Calculated properties

compound; space group; case; expt.; method; remark; result
pyrite-type MnS₂; -; -; formation enthalpy = -223.8 kJ/mol (hauerite, 298 K); r²SCAN; -; heat of formation -0.72 eV atom⁻¹
C15 Fe₂Zr; Fd-3m; -; a = 7.07 Å (cubic); r2SCAN+D3; -; unit cell dimension a 7.064 Å
alpha-Sn₂Hg₃K₂S₈; -; -; volume = 27.20 Å³/atom (293 K, diffraction); r2SCAN+rVV10; -; mean atomic volume 27.1 Å³ per atom
GaAs; -; -; C44 = 59.4 GPa (zincblende, single crystal, pure); vdW-DF-cx; -; "elastic stiffness c33 106 GPa; elastic stiffness c44 54.6 GPa; elastic stiffness c66 54.6 GPa"
Ga₃Ce₃Ge₂O₁₀S₃; P-62c; -; -; r2SCAN0; -; mean atomic volume 15.5 Å³ per atom
Ta3N5; Cmcm; on the r2SCAN structure; -; HISS; -; calculated bandgap 2.86 eV
HgIn2S4; Fd-3m; -; volume = 22.57 Å³/atom (diffraction); SCAN; -; mean atomic volume 23.2 Å³ per atom
orthorhombic FeNdO₃; -; -; -; GGA-PBE; "in its own antiferromagnetic order; 4f moments left out"; magnetic moment 0.00 Bohr magnetons per atom